Computed values

formula & space group & case & experimental value & method & remark & result \\
\hline
Ga4TeSeS2 & Fmm2 & -0.5% uniaxial strain along [001] & - & DFT (PBEsol) & - & volume 22.5 Å³ per atom \\
PtNiGeSi & Pm & - & - & PET-OMat-S (machine-learned potential) & - & volume 14.6 Å³ per atom \\
rhombohedral ordered Sn$_{0.25}$Ge$_{0.75}$Te & R$\bar{3}$m & - & Sn0.25Ge0.75Te (alloy, R3m): bulk modulus 34 GPa (resonant ultrasound spectroscopy at room temperature) & PET-OMat-S (machine-learned potential) & - & bulk modulus 41 GPa \\
tetragonal Ga$_2$Al$_2$SbAs$_3$ & P$\bar{4}$m2 & - & - & DFT (PBEsol) & - & volume 24.3 Å³ per atom \\
orthorhombic RbTiSSe & Pmm2 & - & - & r2SCAN meta-GGA & - & largest spin moment on one atom 0.795 μB \\
hexagonal tantalum monocarbide (TaC) & P$\bar{6}$m2 & on the lattice of MoC & - & DFT (PBE) & - & density of states within about 0.2 eV of the Fermi level 0.699 states/eV per atom; mean Fermi velocity 4.224 10⁵ m/s \\
orthorhombic Fe$_2$Co$_2$PdNi$_3$ & Pmm2 & - & - & r2SCAN meta-GGA & doubtful: it includes the strain energy of another functional's geometry & formation energy -0.07 eV per atom \\
tetragonal magnesia (MgO) & P4$_2$/mnm & - & - & PET-OMAD-S (machine-learned potential) & - & lowest optical phonon at the zone centre (negative if imaginary) 98.10 cm⁻¹ \\
tetragonal MgLiBi & P4/nmm & - & - & PET-OMat-S (machine-learned potential) & - & volume 23.5 Å³ per atom \\
cubic perovskite lead metastannate & - & at 9 GPa & PbSnO3 (Fd-3m) at ambient pressure: volume 15.39 Å³/atom (diffraction) & DFT (PBEsol) & - & volume 12.9 Å³ per atom \\
γ-phosphorus(V) nitride & - & -1.2% uniaxial strain along [001] & unstrained P3N5 (Imm2): volume 9.25 Å³/atom (diffraction) & DFT (PBEsol) & - & volume 9.2 Å³ per atom \\
tetragonal Sc$_6$HgAlC$_2$ & P4/mmm & - & - & PET-OMat-S (machine-learned potential) & - & volume 18.5 Å³ per atom \\
cubic Sc$_3$LaN & Pm$\bar{3}$m & - & - & PET-OMat-S (machine-learned potential) & - & formation energy -0.48 eV per atom \\
cubic lithium tetrathioantimonate (Li$_3$SbS$_4$) & I$\bar{4}$3m & - & - & HSE06 hybrid DFT & - & computed band gap 2.99 eV \\
tetragonal NiY$_2$O$_4$ & I4/mmm & - & - & DFT (PBEsol) & - & net magnetic moment 0.08 μB per atom \\
zinc-blende GaAs & F-43m & - & bulk modulus 75.5 GPa (zincblende, 300 K) & PBE+D3(BJ) & - & bulk modulus 69 GPa \\
hexagonal CrNbC$_2$ & P$\bar{6}$m2 & - & - & DFT (PBEsol) & - & density of states within about 0.2 eV of the Fermi level 0.559 states/eV per atom; mean Fermi velocity 3.080 10⁵ m/s \\
Co2OS & P-4m2 & no spin & - & PBE+U & doubtful: it includes the strain energy of another functional's geometry & energy relative to the ferromagnetic start 242.6 meV per Co atom \\
HfTiSi2 & Pmc21 & +1.5% biaxial strain in the (001) plane & - & DFT (PBE) & - & density of states within about 0.2 eV of the Fermi level 0.285 states/eV per atom; energy relative to the unstrained cell 5.820 meV/atom; mean in-plane stress, positive in tension 3.884 GPa \\
orthorhombic TiSnAs$_2$S$_2$ & Imm2 & - & - & MACE-MPA-0 (machine-learned potential) & - & lowest optical phonon at the zone centre (negative if imaginary) -48.63 cm⁻¹ \\
rhombohedral InGaO$_3$ & R32 & - & - & DFT (PBEsol) & doubtful & hole mass (harmonic mean over directions) 2.027 m_e \\
silver difluoride (AgF$_2$) & - & two-dimensional structure & - & PBE+U & - & density of states within about 0.4 eV of the Fermi level 0.648 states/eV per atom \\
hexagonal MoVS$_4$ & P$\bar{6}$m2 & - & - & DFT (PBEsol) & - & net magnetic moment 0.08 μB per atom \\
monoclinic GePb$_5$C$_5$Sn & Cm & +2% biaxial strain in the (001) plane & - & DFT (PBEsol) & - & longest distance from Ge to its first shell of neighbours 2.648 Å; strain normal to the (001) plane -0.938 % \\